Sc3BiTe2 [No. 71] by PET-OMAD-S (machine-learned potential) => bulk elastic modulus 73 GPa
ordered Cd0.875Mg0.125S0.75Se0.25 [No. 156] by SevenNet-0 (machine-learned potential) => bulk elastic modulus 49 GPa
AgMnO2 [No. 2] by r²SCAN => bulk elastic modulus 124 GPa
HfSiO4 [No. 65] by PET-OMat-S (machine-learned potential) => bulk elastic modulus 240 GPa
Zr3SnN [No. 63] by PBEsol => bulk elastic modulus 146 GPa
FrCrSe2 [No. 166] by HSE06 => bulk elastic modulus 45 GPa
B2Al2NP3 [No. 156] by PBEsol => bulk elastic modulus 124 GPa
Mg2Sn2SiO8 [No. 12] by MACE-MPA-0 (machine-learned potential) => bulk elastic modulus 105 GPa
Ba2ZnMoO6 [Fm-3m] by PET-OMAD-S (machine-learned potential) => bulk elastic modulus 133 GPa
AlPGeS [No. 156], on the lattice of AlPSiS by r²SCAN+D3(BJ) => bulk elastic modulus 44 GPa
FrKNaAs [No. 164] by r²SCAN => bulk elastic modulus 8 GPa
VPd3 [No. 194] by LDA => bulk elastic modulus 234 GPa; vs observed: VPd3 (I4/mmm): bulk modulus = 180.3 GPa (ultrasonic sound velocities at 10 MHz)